Computed values

BAl6PAs6 (Imm2) | r2SCAN meta-GGA | hole mass (harmonic mean over directions): 0.301 m_e
Sn2V (P6_422), +1.2% [0001] uniaxial strain | GGA-PBEsol | lattice constant a: 5.198 Å | lattice constant c: 7.372 Å | density: 8.328 g/cm³ | mean distance to the nearest neighbour: 2.873 Å | shortest distance from Sn to its first shell of neighbours: 2.873 Å | longest distance from Sn to its first shell of neighbours: 3.051 Å
Co5Cu3 (P-6m2), +2.4% biaxial strain in the (0001) plane | AM05 | density of states within about 0.2 eV of the Fermi level: 0.865 states/eV per atom | spin polarisation near the Fermi level: -61.17 % | largest spin moment on one atom: 1.699 μB
zinc-blende manganese mononitride (F-43m), biaxial ε∥ = -2%, (110) plane | GGA-PBEsol (remark: doubtful) | density of states within about 0.2 eV of the Fermi level: 0.592 states/eV per atom
NbMoS4 (P-6m2) | RPBE | density of states within about 0.2 eV of the Fermi level: 0.428 states/eV per atom
GaIn2P2As (Imm2) | GGA-PBEsol | volume: 24 Å³ per atom
La2Na2Si3O10 (I4/mmm) | r2SCAN meta-GGA (remark: doubtful) | hole mass (harmonic mean over directions): 1.284 m_e
Hf2N2S (P6_3/mmc) | r2SCAN+rVV10 | calculated band gap: 1.2 eV
cubic magnesium silicide | GGA-PBEsol | shear modulus (Hill average): 46.25 GPa | Young's modulus (Hill average): 109.0 GPa | elastic constant C11: 119.1 GPa | elastic constant C12: 25.21 GPa | elastic constant C44: 45.80 GPa | Poisson's ratio (Hill average): 0.178 [lab value: shear modulus = 47.6 GPa (Voigt average from measured stiffnesses), Young's modulus = 120 GPa (antifluorite), C11 = 121 GPa, C12 = 22 GPa (single crystal, 298 K, adiabatic), C44 = 46.4 GPa (sound velocities), Poisson's ratio = 0.18]
In4P2AsSb (Pm) | GGA-PBE (remark: doubtful: it includes the strain energy of another functional's geometry) | energy of formation: -0.2 eV per atom
In3Lu (Pm-3m), at the lattice parameters of LaIn3 | GGA-PBEsol (remark: doubtful) | density of states within about 0.2 eV of the Fermi level: 0.401 states/eV per atom | mean Fermi velocity: 8.091 10⁵ m/s
NiRuGe2 (P2_1) | GGA-PBE (remark: doubtful: it includes the strain energy of another functional's geometry) | energy of formation: -0.3 eV per atom
HgAsSe2 (R-3m) | GGA-PBEsol | lowest optical phonon at the zone centre (negative if imaginary): 72.45 cm⁻¹
Zr2PbMgS6 (Pmm2), biaxial ε∥ = +1%, (100) plane | GGA-PBEsol (remark: doubtful: the cells may differ in a second way, such as a distortion that only some of them made, so their differences needn't come from the stated change) | volume: 27 Å³ per atom
HfTiS4 (P21/m) | GGA-PBEsol (remark: doubtful) | hole mass (harmonic mean over directions): 0.340 m_e
InSc2Y2N5 (P1), P1 site ordering, fraction of unlike pairs = 53% | GGA-PBEsol | volume: 13 Å³ per atom
aluminum phosphate (I-4), biaxial ε∥ = +1%, (001) plane | PET-MAD-S 1.6 (machine-learned potential) | volume: 16 Å³ per atom [lab value: unstrained AlPO4 (I-4): volume = 12.94 Å³/atom (diffraction)]
RuNbO4 (Cmmm), at 5 GPa | GGA-PBE | longest distance from O to its first shell of neighbours: 2.022 Å | change in volume: -2.474 %
lead metavanadate (C2/m), biaxial ε∥ = +1%, (001) plane | rev-vdW-DF2 | lattice constant a: 15.86 Å | lattice constant b: 3.707 Å | lattice constant c: 9.433 Å | density: 5.165 g/cm³ | mean distance to the nearest neighbour: 1.807 Å | shortest distance from V to its first shell of neighbours: 1.646 Å [lab value: unstrained PbV2O6 (Pnma): density = 5.88 g/cm³]
MoTl6 (Fm-3m) | MACE-MPA-0 (machine-learned potential) (remark: without LO-TO splitting) | top optical phonon: 108 cm⁻¹
AlMn3C (Pm-3m) | PET-OMat-S (machine-learned potential) | volume: 11 Å³ per atom
cubic Na3PSe4 (I-43m) | DFT-LDA | calculated band gap: 0.8 eV
NiCuPtCo (P4mm) | PET-OMat-S (machine-learned potential) | bulk modulus: 186 GPa
ReSr2LiO6 (P4/mmm), P4/mmm site ordering, fraction of unlike pairs = 67% | PET-OMAD-S (machine-learned potential) | energy relative to the Fm-3m order: 207.4 meV/atom